DFT results

Rb3MnO4 in I-42m (at 1 GPa) was studied in hybrid DFT (HSE06), where its lattice constant a equals 6.742 Å, its length of lattice vector c equals 7.224 Å, its theoretical density equals 3.796 g/cm^3, its average nearest-neighbor distance ⟨d_NN⟩ equals 2.108 Å, its shortest Rb nearest-neighbour distance equals 2.718 Å and its maximum first-shell Rb–neighbour separation r_max equals 2.987 Å.
Within MS1, WIr2Co in I4/mmm (spins up-up-down-down) is found to have a magnetization M of 0.00 Bohr magnetons per atom.
Within GW (G₀W₀@PBE), AlGaN2 in P3m1 (+1.2% uniaxial strain along [0001]) is found to have a computed band-gap energy of 4.18 eV.
LuAgMo2O8 in #164 was studied in hybrid DFT (HSE06), where its electron band mass equals 1.91 m_0.
Hf2CBi in #194 was studied in TPSS, where its heat of formation equals -0.71 eV/atom.
Within PBE0, Ba3Mg2Cu2Bi4 in #164 is found to have a computed direct band gap of 1.070 eV.
Within r2SCAN+D3(BJ), Nb5Te2 in #139 is found to have a DOS within ~0.2 eV of E_F of 0.852 states/eV per atom, a c11 of 189.0 GPa, a c12 of 82.70 GPa, a c13 of 36.90 GPa, a c33 of 88.89 GPa and a c44 of -29.61 GPa.
Within SOGGA, MnFe5Ni2 in #123 (remark: doubtful: it includes the strain energy of another functional's geometry) is found to have an energy relative to the ordered I4/mmm structure of 15.43 meV atom⁻¹.
Li2MgSiS2Te2 in #5 was studied in DFT (PBEsol) (remark: doubtful), where its electron band mass equals 0.52 m_0.
MnFeCoNi in #160 ((0001) in-plane biaxial strain of +1.5%) was studied in optPBE-vdW, where its computed band-gap energy equals 0.00 eV.
Within r2SCAN+SOC, NaBaVF6 in #149 is found to have a highest spin magnetic moment among all atomic sites of 1.858 μB and a maximum absolute site-resolved orbital moment m_orb of 0.026 μB.
Within GAM, PuSi in #62 is found to have a heat of formation of -0.47 eV/atom.
Pd2Co3Pt2Ni in I-4m2 (+1.5% biaxial strain in the (100) plane, other dimensions held) was studied in hybrid DFT (HSE06), where its magnetization M equals 1.14 Bohr magnetons per atom.
NpB6 in #123 was studied in DFT-LDA, where its highest spin magnetic moment among all atomic sites equals 3.507 μB.
Within DFT (r2SCAN), Mo4GaPbC2 in #187 is found to have a DOS within ~0.2 eV of E_F of 0.582 states/eV per atom.
Within DD-r2SCANH, Sr3HfTiMnO9 in #156 is found to have a magnetization M of 0.20 Bohr magnetons per atom.
Within hybrid DFT (HSE06), Li2MgSnS4 in #82 is found to have a computed band-gap energy of 3.71 eV.
Within PET-OMat-S (machine-learned potential), NiAgAl3 in Cm is found to have a heat of formation of -0.21 eV/atom.
Within SevenNet-0 (machine-learned potential), AgZnSbO4 in #82 is found to have a Voigt–Reuss–Hill shear modulus of 13.45 GPa, a Young's modulus E in the Hill approximation of 36.49 GPa, a c11 of 64.40 GPa, a c12 of 45.26 GPa, a c13 of 34.98 GPa and a c33 of 41.80 GPa.
Co7Au2 in P-31m was studied in vdW-DF-cx (remark: doubtful: it includes the strain energy of another functional's geometry), where its heat of formation equals 0.22 eV/atom.
Within WC+SOC, AlAuB4 in #191 (external pressure of 12 GPa) is found to have a DOS within ~0.2 eV of E_F of 0.124 states/eV per atom.
Within PET-OMat-S (machine-learned potential), ordered Hf0.25Zr1.75BN in #8 is found to have a K_0 of 197 GPa.
Within MS2, WMo2Si2C5 in #156 is found to have a DOS within ~0.2 eV of E_F of 0.495 states/eV per atom.
Within SevenNet-0 (machine-learned potential), TiVO4 in Pmc21 (remark: without LO-TO splitting) is found to have a highest Γ-point phonon frequency of 916 cm^-1.
hexagonal ZrO (external pressure of 10 GPa) was studied in HSE12s, where its computed band-gap energy equals 0.00 eV.
Mg2Hg5S5Se2 in Cm was studied in DFT (PBEsol), where its photon energy at which the absorption coefficient reaches 10 μm⁻¹ equals 1.675 eV, its spectral reflectance at 589 nm equals 27.36 %, its index of refraction at 589 nm equals 3.008, its k (589 nm) equals 0.708, its index of refraction at 193 nm equals 2.274 and its k (193 nm) equals 1.591.
Fe2Si in P-3m1 was studied in DFT (r2SCAN), where its magnetization M equals 0.67 Bohr magnetons per atom.
FePdS2 in P-6m2 (on the lattice of VPdS2) was studied in DFT (r2SCAN), where its polycrystalline longitudinal elastic wave velocity v_l equals 5.031 km s⁻¹, its transverse sound velocity v_t of the polycrystalline aggregate equals 2.718 km s⁻¹ and its elastic Debye temperature θ_D equals 358.9 K.
Within PET-MAD-S 1.6 (machine-learned potential), ordered Sn0.4375Ge0.4375Si0.125 in #156 is found to have a heat of formation of 0.06 eV/atom.
Within DFT (r2SCAN), InAl3P3Sb in Pmm2 (+1% uniaxial strain along [001]) is found to have a strain energy of 0.556 meV atom⁻¹ and an axial stress under uniaxial loading (tensile positive) of 0.759 GPa.
Within r2SCAN+rVV10, MnFe2Pb3 in #65 is found to have a heat of formation of 0.23 eV/atom.
Within SCAN+rVV10, TmMn2Ge2 in I4/mmm is found to have a DOS within ~0.2 eV of E_F of 0.842 states/eV per atom, a spin polarisation of the electronic states near the Fermi level of -66.51 % and a highest spin magnetic moment among all atomic sites of 2.515 μB. Measurements on it find an ordered moment of 6.63 μB (polycrystal, for Tm, 2 K, neutron powder diffraction).